First-principles data

According to r²SCAN, a film with its surfaces parallel to the (100) planes of BaRuZnP (≈8-Å-thick layer, indices in the ordered crystal's lattice basis) has a computed bandgap energy of 0.00 eV.
According to GGA-PBEsol, neutral Se_Te in a sheet of ordered MoSe₁.₅Te₀.₅ (simulation box of 36 atoms) (remark: doubtful) has an electron affinity of 4.01 eV.
At the GGA-PBEsol level, CoNi₂Al₄ in R-3m shows an E_form of -0.62 eV/atom.
At the HSE level, Mg2GeO4 in Fd-3m shows an E_form of -2.48 eV/atom.
According to HSE, a (010) slab of SrBiO₂Cl in P2₁/m (4.2 Å thick layer) has a computed direct band gap of 4.226 eV. When bulk SrBiO2Cl (Cmcm) is measured, the band gap is 3.5 eV (powder).
At the HSE level, a (11-20) slab of lead metastannate (PbSnO₃) in R-3c (8.7 Å thick layer) shows a surface energy of 1.08 J/m2.
At the r²SCAN level, Ni_Cu in MgPtCuIn in F-43m (1 out of 8) shows an electronic DOS in a window of about ±0.4 eV centered on the Fermi energy of 0.309 states/eV per atom.
At the GGA-PBEsol level, neutral V_Ta (site 4 of 4) in Ta₁₅Ru in Pm-3m (simulation box of 32 atoms) shows an electronic DOS in a window of about ±0.4 eV centered on the Fermi energy of 1.107 states/eV per atom.
According to r2SCAN+SOC, a (001) slab of SrCaInN in Cmcm (14.8 Å thick layer) has an electron work function of 3.17 eV.
According to r2SCAN+SOC, the (11-20) surface of HfZrB4 in P6/mmm (4.7 Å film) (remark: doubtful: it includes the strain energy of another functional's geometry) has a surface energy of 3.51 J/m2.
According to GGA-PBEsol, Ti_Sc (site 2 of 2) in Ba₃Sc₄O₉ in R-3m (1 out of 12) has a computed max. energy gap near EF of 3.157 eV and a computed E_LUMO − E_HOMO of 0.000 eV.
At the TM level, a (001) slab of BaAu₂SiSe₄ in I222 (12.4 Å thick layer) shows a computed direct band gap of 1.417 eV.
At the SG4 level, neutral V_Sb (site 3 of 4) in FeNiSb₆ in C2/m (32-site supercell, all Δμ = 0 relative to the elemental phases) (remark: doubtful: it includes the strain energy of another functional's geometry) shows an E_f of 3.15 eV.
At the HSEsol+SOC level, the (10-10) surface of Na3Sr3Sb2Bi in P-62m (21.3 Å film) shows an electron affinity of 2.22 eV.
According to r²SCAN, Sr₃Pd₇In₂ in R-3m has a cell length a of 5.745 Å and a c-axis lattice parameter of 26.12 Å.
According to HSE, neutral V_Al (site 2 of 2) in TiAgAl₂ in I-4m2 (36-site supercell, all Δμ = 0 relative to the elemental phases) (remark: doubtful: it includes the strain energy of another functional's geometry) has an E_f of 1.77 eV.
According to r²SCAN, Gd_In in NaCl-type indium monoselenide (1 out of 16) has an electronic DOS in a window of about ±0.4 eV centered on the Fermi energy of 0.398 states/eV per atom, a spin polarization near EF of 0.58 %, a total magnetic moment per cell of 7.143 Bohr magnetons and a max. atomic spin moment ms of 6.777 Bohr magnetons.
At the HSE level, Ti₃Ir₂In₃ in P-62m shows an electronic DOS in a window of about ±0.4 eV centered on the Fermi energy of 0.235 states/eV per atom.
At the MACE-MPA-0 (machine-learned potential) level, Hf₅TiCo₄Li₆ in Amm2 shows a bulk modulus K of 76 GPa.
According to r²SCAN, Ag substituting for Au (8-fold site) in Sr3Au3Al2 in P21/m (1 in 12) has a substitution energy E_sub of 1.15 eV.
At the GGA-PBEsol level, neutral V_Al (site 2 of 3) in Al₆PAs₅ in P-4m2 (simulation box of 48 atoms) (remark: doubtful: the cell, or its vacuum, may be too small for this result) shows a mean outward relaxation of the nearest neighbours around the defect of 0.247 Å and a largest displacement of a host atom of 0.749 Å.
According to GGA-PBEsol, Sb_Se (site 2 of 2) in ordered PbS₀.₅Se₀.₅ in Pmmm (1 out of 6) has a computed E_LUMO − E_HOMO of 0.000 eV.
At the r²SCAN level, V₁₂CoPd₃ in Fm-3 shows a ρ of 7.683 g cm⁻³, a mean NN distance of 2.421 Å, a cell length a of 9.493 Å, an average distance between Co and its 12 nearest neighbours of 2.584 Å and an average distance between Pd and its 12 nearest neighbours of 2.677 Å.
According to PET-MAD-S 1.6 (machine-learned potential), InSnSb in P6₃mc has an E_form of 0.02 eV/atom.
At the GGA-PBEsol level, a (110) slab of Ni₂MoGe₃ in Pmc2₁ (9.8 Å thick layer) shows a surface energy of 2.02 J/m2.
According to PBEsol+SOC, neutral V_Mg in MgCdZn₂O₄ in I-42m (simulation box of 32 atoms) has a total magnetic moment per cell of 1.973 Bohr magnetons, a max. atomic spin moment ms of 0.300 Bohr magnetons and a magnitude of the largest atomic orbital magnetic moment of 0.004 Bohr magnetons.
According to SOGGA, Cd substituting for Cu in SrAu4CuGa2 in R-3m (1 in 4) (remark: doubtful: it includes the strain energy of another functional's geometry) has a substitution energy E_sub of 0.19 eV.
At the r²SCAN level, neutral V_Ge in La₂Cu₃Ge in Fmmm (simulation box of 36 atoms) shows a mean outward relaxation of the nearest neighbours around the defect of 0.113 Å and a largest displacement of a host atom of 0.127 Å.
At the HSE level, neutral Xeᵢ in Sr₄AuZn₃ in Pmm2 (32-site supercell, all Δμ = 0 relative to the elemental phases) (remark: doubtful: it includes the strain energy of another functional's geometry) shows an E_f of 3.32 eV.
According to DFT-LDA, a (110) slab of WMo₂Cr in F-43m (8.7 Å thick layer) (remark: doubtful) has a net magnetic moment μ of 0.11 μB per atom.
According to r²SCAN, a (110) slab of FeCoPt₄Ni₄ in P4mm (7.5 Å thick layer) has a surface energy of 2.24 J/m2.
According to HISS, a film with its surfaces parallel to the (100) planes of Ti₂Nb₃Ru₅ (approx. thickness: 13 Å, orientation: {211} (parent cubic basis), substitution: Ni for outermost Ru) has an electron work function of 3.85 eV.